Computed values

When Bi0.5Sb1.5Te3 (alloy, R-3m) is measured, the thermal conductivity is 0.9 W/(m K) (298 K, lattice part, p-type, excess Te). According to Boltzmann equation in r2SCAN+rVV10, BiSb3Te6 [No. 12] has a coherence fraction κC/(κP + κC) at 300 K from r2SCAN BTE calculations of 18.00 %, a lattice thermal conductivity anisotropy ratio κ_max/κ_min at 300 K (BTE, r2SCAN) of 3.24, a κ_lat along the lowest-conductivity axis (T = 300 K, BTE, r²SCAN) of 0.48 W/mK, an average relative linewidth ⟨Γ/ω⟩ at 300 K from the r2SCAN phonon Boltzmann equation of 3.20 % and a mean κ_lat at T = 300 K obtained by solving the phonon Boltzmann equation with r2SCAN force constants of 1.19 W/mK.
At the r2SCAN+rVV10 level, NaGeVO5 [No. 14] shows a modulus of rigidity of 45 GPa and an E of 113 GPa.
At the DFT-r2SCAN level, Mg2InB2 [No. 194] shows a calculated density of 4.24 g/cc, a formation energy with respect to competing phases of 32 meV/atom, a cohesive energy of 3.77 eV/atom and an electronic density of states at the Fermi level N(EF) of 0.19 per eV per atom.
According to r2SCAN+rVV10, ordered GeTe0.75Se0.25 [No. 160] has a modulus of rigidity of 20 GPa and an E of 48 GPa.
At the DFT-r2SCAN level, RhCuAl3 [No. 156] shows a magnetic moment per atom of 0.00 μ_B/atom.
According to optB86b-vdW, SiTeS [No. 14] has a calculated density of 3.62 g/cc and a formation energy with respect to competing phases of 36 meV/atom.
According to Boltzmann transport with scattering in proportion to the density of states (r2SCAN's bands fitted to HSE06's, with spin-orbit coupling), boron trioxide [No. 60] (temperature: 300, bands: hse06, doping: 19) has an n-type Seebeck coefficient S (10¹⁹ cm⁻³, 300 K, DOS-proportional scattering) of -190 uV/K and a p-type Seebeck coefficient S (10¹⁹ cm⁻³, 300 K, DOS-proportional scattering) of 531 uV/K.
According to r2SCAN+rVV10, from the optical spectrum, Ba4Bi3HgO12 [No. 167] has a plasma frequency ωp of the free electrons of 2.67 eV.
According to r2SCAN+rVV10, Ta2Ru4ZnSi [P4/mmm] has a modulus of rigidity of 138 GPa and an E of 355 GPa.
Experiment gives ZnAl2S4 (Fd-3m) a volume of 17.88 Å³/atom (diffraction). At the DFT-HSE06 level, ZnAl2S4 [Fd-3m] shows a cell volume per atom of 18.0 Å³/atom.
According to a fit to the RPA's screening (on r2SCAN's bands), ordered Sn0.5Ge0.5S [No. 31] has an inverse screening length μ of 1.24 Å⁻¹.
At the DFT-r2SCAN level, a CsCdBr2Cl(211) slab [No. 123] shows a surface formation energy of 0.19 J/m².
According to DFT-r2SCAN, Sc3Zr2N4 [No. 166] has a bulk modulus B0 of 170 GPa.
At the DFT-HSE06 level, Li4Cu2NbVS8 [No. 115] shows a cell volume per atom of 24.8 Å³/atom.
According to r2SCAN+U, Cu3Ta7O19 [No. 2] has a cell volume per atom of 11.8 Å³/atom.
At the DFT-r2SCAN level, AgGa2Si2AsP4 [No. 1] shows a cell volume per atom of 20.2 Å³/atom.